monoclinic GeSi2N4 in Cc, #9, neutral N antisite on the Ge site, 28 atoms per supercell, pure elements as reference | PET-OMat-S (machine-learned potential) | formation energy 6.8 eV
LuTaO4 in P2/c, (001) surface, 5.2 Å film | DFT (PBE) | mean NN distance 1.920 angstrom | distance between the top and bottom atomic planes of the slab 4.443 angstrom | min. internuclear distance 1.830 angstrom
Cu2Sb-type manganese aluminum germanide | vdW-DF2 | theoretical electronic band gap 0.0 eV [expt.: band gap = 0 eV (metallic, no gap)]
monoclinic AlInSc3N5 in Cm, #8 | DFT (PBEsol) | theoretical minimum direct energy gap 1.673 eV
monoclinic ordered Sn0.5Si0.5O2 in P21, #4, N substituting for O (site 1 of 4), 1 of 16 replaced | BLYP (remark: doubtful: it includes the strain energy of another functional's geometry) | ΔE_sub 4.3 eV
MoGe2, (001) film, about 8 Å thick | r2SCAN meta-GGA | mean density of states in a window of roughly ±0.2 eV centred on EF 0.567 states/eV per atom
rhombohedral PbInTe2 in R-3m, #166, Cl substituting for Te, 12.5% Cl-doped | DFT (PBE) | mean density of states in a window of roughly ±0.4 eV centred on EF 0.434 states/eV per atom
rhombohedral ZnBe in R-3m, #166 | DFT (PBEsol) | theoretical electronic band gap 0.0 eV
ilmenite-type manganese(II) titanate | DFT (PBEsol) | maximum site-projected spin moment 4.228 μB [expt.: ordered moment = 4.529 μB (for Mn, 5 K, neutron powder diffraction)]
α-magnesium hydride(0 0 1) slab, 15.0 Å thick | DFT (PBE) | theoretical minimum direct energy gap 4.044 eV
tetragonal BiMgK(1 0 0) slab in P4/nmm, #129, 7.3 Å thick | DFT (PBEsol) | ionisation energy 3.6 eV
orthorhombic NiCo2Ir(1 1 0) slab in Pmmm, #47, 4.2 Å thick | r2SCAN meta-GGA (remark: not the ground state; doubtful: it includes the strain energy of another functional's geometry) | specific surface energy 2.1 J m-2
Li4H8O4IBr2Cl in Pm | DFT-LDA | theoretical electronic band gap 3.9 eV
CaF2-type platinum dialuminide(1 1 0) slab, 10.5 Å thick | PW91 | theoretical electronic band gap 0.0 eV [expt.: bulk PtAl2 (Fm-3m): band gap = 0 eV (a metal, no gap)]
lambda-lanthanum borate | PBE+D3 | theoretical minimum direct energy gap 4.828 eV
NaLaZr2O6 in Imm2 | r2SCAN meta-GGA | enthalpy of formation -3.5 eV/atom